Compound	Space group	Functional	Volume [Å³ per atom]	experimental value
PtIrBr7	P21/c	r²SCAN+rVV10	27.0	-
Ta2VO7	Pnma	r²SCAN+U+rVV10	11.2	-
rhombohedral Bi2Ge3Te6	R3m, rhombohedral	optB86b-vdW	30.5	volume = 28.37 Å³/atom (diffraction)
orthorhombic Ga5P3Se2S	Pmm2, orthorhombic	r2SCAN	22.0	-
CuSnO3	P-1	r²SCAN+rVV10	11.5	-
NbWS5	P21	r²SCAN+rVV10	19.4	-
WMoN4	P21	r2SCAN	10.2	-
monoclinic PmScSiO5	P2_1/c, monoclinic	r²SCAN+rVV10	12.1	-
LiCdZnInTe4	I-4	HSE06	32.5	-
Y2MoO5(O2)	P2/c	r²SCAN+rVV10	12.6	-
RuSb2	Pa-3	r²SCAN+rVV10	22.1	RuSb2 (Pnnm): volume = 21.05 Å³/atom (diffraction)
orthorhombic Th2IrCd	Cmcm, orthorhombic	r2SCAN	26.8	-